Compound; Space group; System; Theory; Volume [Å³ per atom]; measured
ScGe2SbSe5; P3m1; -; DFT (LDA); 23; -
GeSi3O8; C2/m; (100) plane strained biaxially by -0.5%; rigid-ion Morse (force field); 9; -
LiAlPI; P63mc; -1% biaxial strain in the (0001) plane; DFT-PBEsol; 25; -
TiSSe; P3m1; -; PBE+D3(BJ); 19; -
α-lithium metaaluminate; -; -1% strain applied along the [0001] axis; DFT-PBE; 8; unstrained LiAlO2 (P41212): volume = 10.52 Å³/atom (diffraction)
TiTa; Cmmm; (010) plane strained biaxially by -1%; DFT-PBEsol; 17; -
PbHgSe2; P-6m2; at 2 gigapascals; PET-OMat-S+D3(BJ) (machine-learned potential); 32; -
InAlMgO4; R3m; -; SevenNet-l3i5 (machine-learned potential); 12; -
W; Im-3m; -; RPBE; 16; volume = 15.85 Å³/atom (diffraction)
Na2Mn2F7; Imm2; -; PBE+U; 14; -
WSi2 (tungsten silicide); Fm-3m; -; PET-OMat-S (machine-learned potential); 17; WSi2 (I4/mmm): volume = 13.48 Å³/atom (diffraction)
AlB7P8; Imm2; -; optB88-vdW; 18; -